We ran PBEsol on a neutral nitrogen interstitial in Au2Ag7InSn2 [P3m1] (48-atom cell) and found that its density of states N(E) averaged over approximately E_F ± 0.4 eV is 0.285 states/eV per atom. When a neutral selenium-on-tin antisite defect (site 1 of 3) in Sn5TeSe5 [P-1] (33-atom cell, from the pure elements) is calculated with r²SCAN, the E_form is 1.1 eV. When Ir2Sb2TeS [P21] is calculated with PBEsol, the V/N is 20 A^3/atom. When Mg3ZnAl3 (10-10) [P63/m] (13.7 Å film) is calculated with PBEsol, the γ_surf is 1.0 J/m2. When NbVO5 [P21/m] is calculated with LDA (remark: doubtful: it includes the strain energy of another functional's geometry), the enthalpy of mixing ΔH_mix from the P21/m end members V2O5 and Nb2O5 is 36.34 meV per atom. We ran vdW-DF2 on VMnFeAl [F-43m] (remark: doubtful) and found that its density of states N(E) averaged over approximately E_F ± 0.2 eV is 0.705 states/eV per atom, its mean magnitude of the group velocity on the Fermi surface is 2.085 10⁵ m/s, its degree of spin polarisation around E_F is -90.99 % and its largest atomic spin magnetic moment is 0.901 μB. We ran PBEsol on Mn6Ge2P [P-62m] (remark: doubtful: it relaxed to a cell whose proportions differ from the given one's by over 8%) and found that its ΔH_f is -0.3 eV/atom. We ran PBEsol on antimony on the tin site in CoB2SnO6 [R-3] (1 in 4) (remark: doubtful: the moment doesn't fit the electron count, so bands are partly filled on this k-mesh) and found that its theoretical widest gap in the density of states around E_F is 0.889 eV and its theoretical energy separation between the highest filled and lowest empty states is 0.000 eV. When In2Ga3N5 [I-4m2] is calculated with B1WC, the theoretical widest gap in the density of states around E_F is 1.549 eV and the theoretical energy separation between the highest filled and lowest empty states is 1.549 eV. Measurements on In2Ga3N5 (alloy, P63mc) find a band gap of 2.05 eV (film, optical transmission). When As substituting for Se (site 8 of 9) in VPt4SSe9 [P3m1] (1 in 27) is calculated with r2SCAN+D3(BJ) (remark: doubtful: the cells may differ in a second way, such as a distortion that only some of them made, so their differences needn't come from the stated change), the substitutional energy is 0.4 eV. When ordered In0.2Ga0.8As [I-4m2] is calculated with SevenNet-l3i5 (machine-learned potential), the V/N is 25 A^3/atom. We ran OFR2 on a neutral nitrogen self-interstitial in Hf2AlN MAX phase [P63/mmc] (32-atom cell) and found that its density of states N(E) averaged over approximately E_F ± 0.4 eV is 0.356 states/eV per atom. We ran r²SCAN on a neutral Al vacancy (site 5 of 6) in Al6BP7 [R3m] (56-atom cell) (remark: doubtful: the moment doesn't fit the electron count, so bands are partly filled on this k-mesh) and found that its theoretical widest gap in the density of states around E_F is 0.622 eV and its theoretical energy separation between the highest filled and lowest empty states is 0.000 eV. When a neutral missing gallium atom (site 3 of 3) in Y2PtGa8 [P4/mmm] (33-atom cell) is calculated with HISS, the density of states N(E) averaged over approximately E_F ± 0.4 eV is 0.277 states/eV per atom. When Mg2Sc6O (111) [Fm-3m] (5.2 Å film) is calculated with PBEsol, the density of states N(E) averaged over approximately E_F ± 0.2 eV is 1.718 states/eV per atom. When aluminum on the germanium site (next to 4 Ge and 4 Zr) in ZrAuGe2 [P4/nmm] (1 in 16) is calculated with PBEsol, the substitutional energy is 0.1 eV. When a two-dimensional structure of GaSF is calculated with WC (remark: doubtful), the E_vac − E_CBM is 3.8 eV. We ran PBE0 on a neutral germanium self-interstitial in SnGe4O9 [C2] (28-atom cell) and found that its theoretical energy separation between the highest filled and lowest empty states is 2.080 eV. When a neutral missing iron atom (site 3 of 3) in ZrFe12 [Immm] (26-atom cell, Fe-rich) is calculated with PBEsol (remark: doubtful: it relaxed to a cell whose proportions differ from the given one's by over 8%), the E_form is 2.0 eV. When Sb substituting for Sn in NbV2Sn2S10 [P-3m1] (1 in 6) is calculated with PBEsol+DMFT, the maximum long-time d-shell magnetic moment in the paramagnetic phase is 0.989 μB and the largest instantaneous d-shell magnetic moment is 1.962 μB. We ran PBEsol on Co substituting for Pd (next to 4 Mo and 8 Pd) in MgMoPd6 [P4/mmm] (1 in 24) and found that its substitutional energy is 0.4 eV. When magnesium on the gallium site in MAX-phase niobium gallium carbide (1 in 8) is calculated with r2SCAN+SOC, the substitutional energy is 1.0 eV. When Bi2InO4F (010) [C2/m] (6.8 Å film) is calculated with PBEsol, the γ_surf is 0.8 J/m2. We ran r2SCAN+D3(BJ)-ATM on Hf2TiGa2 (100) [P4/mbm] (10.4 Å film) and found that its magnetic moment is 0.5 Bohr magnetons per atom.